Simulation summary

According to DFT-HSE06, Na2ZrTeO6 (P2_1/c) has a calculated smallest direct gap of 4.61 eV.

At the HSE06+D3 level, Cs2BaMg2(CO3)4 (P-3m1) shows a mean atomic volume of 13.7 Å³ per atom.

At the r²SCAN+rVV10 level, LaGdBr6 (R3) (remark: the magnetic order is undecided) shows a maximum on-site magnetic moment of 6.97 μ_B, a saturation magnetic polarisation Js of 0.27 T and an E(lowest non-FM order) − E(FM) of 0.0 meV per magnetic atom.

According to DFT-HSE06, NaCaAs (Pnma) has a calculated smallest direct gap of 1.85 eV.

According to DFT-r2SCAN, α-Ba2P2O7 has a mean atomic volume of 16.5 Å³ per atom. Measurements on Ba2P2O7 (Pnma) find a volume of 16.36 Å³/atom (296 K, diffraction).

At the PET-MAD (on structures that it relaxed, not DFT) level, the (001) surface of LaRh2Ge2 (I4/mmm) shows a MLIP activation barrier Ea for H2 dissociation from the gas phase at MLIP-optimized geometries of 0.67 eV and a H2 dissociation barrier from the adsorbed state, with energies and relaxed structures from a machine-learned interatomic potential of 0.73 eV.

At the HSE06 defect energies in mass action level, 4H-SiC, doped with 10^19.3 cm⁻³ Al, grown at 1900 °C with anion share 1 (remark: in holes, at the solubility limit) shows a base-10 logarithm of the doping limit per cm³ of 18.85.

According to PBE with harmonic transition-state theory and trapping, H in the Rh matrix with 10000 ppm In solute at +1.2 GPa and a temperature of 141 °C (remark: positive pressure is hydrostatic tension) has a common logarithm of the apparent diffusivity in square meters per second of -12.14 and a log10 of the permeation coefficient in mol/(m·s·√Pa) of -14.88.

At the DFT-r2SCAN level, Ba5Nb4O15 (P-3m1) shows a calculated E_gap of 3.21 eV. In experiments on it, the band gap is 3.8 eV.

At the r²SCAN level, a crystal of germanium grown at 600 °C with gallium impurities at a density of 10^20.2 cm⁻³ shows a log₁₀ of the valence-band hole concentration in cm⁻³ of 20.20 and a dopant supersaturation of -0.393 eV.

At the DFT-r2SCAN level, LaN (I4mm) shows a largest {hkl} Wulff area fraction of 73 % and a flatness of the equilibrium crystal shape of 1.

According to vdW-DF-cx, TiSe3 (P2_1/m) has a mass density of 5.74 g/cm³, an energy relative to competing phases of 4 meV/atom and a D(EF) of 0.29 per eV per atom.